Formula & Symmetry & Case & Functional & Remark & Result & expt. \\
\hline
rock salt BaS & #225 & - & GLLB-SC & - & electron effective mass 0.47 m_0 & - \\
2H-AlN & - & -1.2% biaxial strain in the (0001) plane & hybrid DFT (HSE06) & - & calculated E$_{gap}$ 5.75 eV & unstrained AlN (hexagonal, P63mc): band gap 6.3 eV \\
BeHg3Te4 & P-43m & - & PET-OMAD-S (machine-learned potential) & - & isotropic shear modulus μ (Hill approximation) 15.45 GPa; VRH Young's modulus 41.73 GPa; ω$_{max}$(Γ) of the simulation cell 403.7 cm⁻¹; ΔH$_{mix}$ relative to HgTe (F-43m) and BeTe (F-43m) 22.34 meV/atom; Poisson's ratio (Voigt–Reuss–Hill average) 0.351; polycrystalline longitudinal sound velocity 2.988 km s⁻¹ & - \\
rock salt ClLi & - & at 7.5 GPa & DFT-PBE & without LO-TO splitting & highest phonon wavenumber at q = 0 (without LO–TO splitting) 281 cm⁻¹ & ClLi (Fm-3m): highest zone-centre phonon 201 cm⁻¹ (film, far-infrared transmission) \\
trigonal BGaPSb & #156 & +4.5% biaxial strain in the (0001) plane, other dimensions held & PBE0@PBE & - & calculated E$_{gap}$ 1.48 eV & - \\
zinc blende CdTe & #216 & - & DFT-PBE & - & electron effective mass 0.05 m_0 & electron mass 0.11 m_e (zincblende, 300 K) \\
tetragonal InN$_2$Ti & #123 & 1 + 1 superlattice & PET-MAD-S 1.6 (machine-learned potential) & - & E$_f$ -0.70 eV atom⁻¹ & - \\
trigonal AlInP$_2$ & #156 & +1.6% biaxial strain in the (0001) plane & DFT-PBEsol & - & lattice parameter along the a axis 4.063 Å; c-axis lattice parameter 6.533 Å; volumetric mass density 3.622 g/cm3; avg. NN distance r$_{NN}$ 2.426 Å; d$_{min}$(In–first shell) 2.519 Å; longest In–neighbour distance in the first coordination sphere 2.555 Å & - \\
cubic Cl$_3$La & #225 & - & DFT (LDA) & - & calculated smallest direct gap 2.371 eV & Cl3La (P63/m): band gap 7.0 eV \\
LuNi2Sn & Fm-3m & on the lattice of LiNi2Sn & vdW-DF-cx & - & net spin moment 0.00 μB/atom & - \\
trigonal Ag$_2$PbS$_2$ & #164 & - & PET-OMat-S (machine-learned potential) & - & isotropic shear modulus μ (Hill approximation) 17.66 GPa; VRH Young's modulus 47.80 GPa; elastic constant C$_{11}$ 79.88 GPa; elastic constant C$_{12}$ 44.85 GPa; elastic constant C$_{13}$ 41.83 GPa; elastic constant C$_{33}$ 73.66 GPa & - \\
D022 NbAl3 & I4/mmm & - & DFT-PBEsol & - & density of electronic states g(E) within roughly 0.2 eV on either side of the Fermi level 0.133 states/eV per atom; isotropic shear modulus μ (Hill approximation) 110.6 GPa; VRH Young's modulus 260.2 GPa; elastic constant C$_{11}$ 258.2 GPa; elastic constant C$_{12}$ 101.2 GPa; elastic constant C$_{13}$ 50.37 GPa & - \\